[PBEsol] InAlAsSb (P3m1), (11-20) surface, 4.3 Å film: electron affinity = 3.75 eV
[r2SCAN] FeCo₃Ni (R3m): density of states within about 0.4 eV of the Fermi level = 0.811 states/eV per atom, spin polarisation near the Fermi level = -69.22 %, largest spin moment on one atom = 2.895 μB
[HSE06] SrHfPt (P4/nmm), (100) surface, 4.7 Å film (remark: doubtful: it includes the strain energy of another functional's geometry): surface energy = 0.95 J/m²
[SOGGA] Co₈P₈Te₅Se₃ (P1) (remark: doubtful: the gap is so narrow that the bands may be inverted): hole mass (harmonic mean over directions) = 0.461 m_e
[PBEsol] Y₂Ta₂C₃(001) surface (C2/m), film 16.3 angstroms in thickness: work function = 3.84 eV
[r2SCAN+rVV10] CoCuAl₄ (P3m1): density of states within about 0.4 eV of the Fermi level = 0.398 states/eV per atom, spin polarisation near the Fermi level = -22.21 %, largest spin moment on one atom = 1.043 μB
[HSE06] Co₂TeO₃Cl₂ (P2₁/m): computed band gap = 3.94 eV
[PBEsol] Ca₂Ni₄InSi₃ (P4̄m2), neutral Si antisite on the Ni site (site 3 of 3), 30-site supercell, all Δμ = 0 relative to the elemental phases: formation energy = 0.46 eV
[HSE06] LiH₂SeI (Pmma), neutral missing H atom, 40 atoms/cell: mean outward shift of the defect site's first shell of neighbours = -0.416 Å, largest shift of a host atom = 0.708 Å
[HSE06] Mg₂LaSnGe, (100) thin film, thickness ≈ 9 Å: computed band gap = 0.00 eV
[PBEsol] PuH₃ (P6₃/mmc) (remark: not the ground state): lattice constant a = 3.674 Å, lattice constant c = 6.542 Å [measured: a = 3.78 Å (quoted experiment)]
[PBEsol] Ba₅BiAs₂ (I4/mcm) (remark: doubtful: it relaxed to a cell whose proportions differ from the given one's by over 8%): density of states within about 0.4 eV of the Fermi level = 0.607 states/eV per atom